Calculated properties

ordered Sn0.375Si0.625 in #215 by PET-OMAD-S (machine-learned potential) -> bulk elastic modulus 64 GPa
AuAgIn in #216 by r²SCAN -> DOS near E_F (about ±0.2 eV) 0.385 states/eV per atom, average Fermi velocity 11.37 10⁵ m/s
magnesium oxide in #225 by GW (G0W0@PBE) -> calculated band gap 7.22 eV; vs experiment: band gap 7.7 eV (direct, optical)
AlB3N4 in #215 by PET-OMat-S (machine-learned potential) -> volume per atom 7.1 Å³ per atom
CuAu-ordered In0.5Ga0.5P in #115, -2% isotropic strain within the (001) plane by GW (G0W0@PBE) -> calculated E_g (direct) 1.714 eV; vs experiment: unstrained In0.5Ga0.5P (alloy, F-43m): band gap 1.85 eV (direct)
TaNb2 in Fd-3m by r²SCAN -> volume per atom 18.5 Å³ per atom
wurtzite boron phosphide, at 6 GPa by LDA (remark: without LO-TO splitting) -> highest-frequency Γ mode without LO–TO splitting 845 cm^-1; vs experiment: BP (zinc blende, F-43m) at ambient pressure: highest zone-centre phonon 794 cm⁻¹ (300 K, Raman scattering)
CsSn in #63 by optB88-vdW -> calculated band gap 0.00 eV
Ru2Si in #189, in the Pd2Si lattice by SCAN -> DOS near E_F (about ±0.2 eV) 0.741 states/eV per atom, electron spin polarization in an energy window around E_F -30.62 %, maximum spin magnetic moment on a single atom 0.772 Bohr magnetons
Cs2PbCl6 in Fm-3m, +1.2% biaxial strain in the (001) plane by GGA-PBEsol -> volume per atom 31.8 Å³ per atom; vs experiment: unstrained Cs2PbCl6 (Fm-3m): volume 31.57 Å³/atom (diffraction)
A15 V3Pt in Pm-3n by LAK -> DOS near E_F (about ±0.2 eV) 1.303 states/eV per atom
rock-salt YN in Fm-3m by GGA-PBEsol -> Voigt–Reuss–Hill shear modulus 128.9 GPa, Young's modulus (Voigt–Reuss–Hill average) 309.0 GPa, C11 348.5 GPa, C12 82.29 GPa, C44 126.1 GPa, Poisson's ratio (Voigt–Reuss–Hill average) 0.199
α-magnesium antimonide, at 2 GPa by PET-OMAD-S (machine-learned potential) -> volume per atom 24.6 Å³ per atom; vs experiment: Mg3Sb2 (P-3m1) at ambient pressure: volume 26.18 Å³/atom (diffraction)
potassium tetrabromopalladate(II) in #123, +1% [001] uniaxial strain by r²SCAN (remark: doubtful) -> hole effective mass (harmonic mean over directions) 3.633 mₑ
cubic BAs in F-43m, at 7.5 GPa by GGA-PBEsol -> average κ_L at 300 K 1222 W/(m·K), mean phonon thermal conductivity κ_ph at 300 K, excluding phonon-isotope scattering 1391 W/(m·K); vs experiment: BAs (zincblende, F-43m) at ambient pressure: thermal conductivity 1180 W/(m K) (single crystal, 298 K, isotopically pure 11B, highest of many spots, time-domain thermoreflectance)
ordered InP0.5As0.5 in #166 by r2SCAN+D4 -> calculated band gap 0.00 eV
hexagonal La2O2S in P-3m1, at 4 GPa by HSE06@PBE -> calculated band gap 4.48 eV
AgCuSn2 in P-3m1 by PET-OMat-S (machine-learned potential) -> bulk elastic modulus 59 GPa
ordered Mg0.5Zn0.5O in #160, +2.25% [11-20] uniaxial strain, lateral dimensions fixed by GGA-PBEsol -> total energy per atom referenced to zero strain 3.050 meV per atom, uniaxial stress (tension positive) 4.630 GPa
W3Ag in #221 by r²SCAN -> ΔH_f 0.59 eV atom⁻¹
hcp lutetium by LDA -> DOS near E_F (about ±0.2 eV) 1.584 states/eV per atom, average Fermi velocity 3.091 10⁵ m/s
ZrTa3C4 in #221 by r²SCAN -> DOS near E_F (about ±0.4 eV) 0.281 states/eV per atom
Na8S3O in #221 by GGA-PBEsol (remark: doubtful) -> hole effective mass (harmonic mean over directions) 1.059 mₑ
GeSSe in #156, -0.5% [0001] uniaxial strain by PBE+D3(BJ) -> calculated band gap 0.00 eV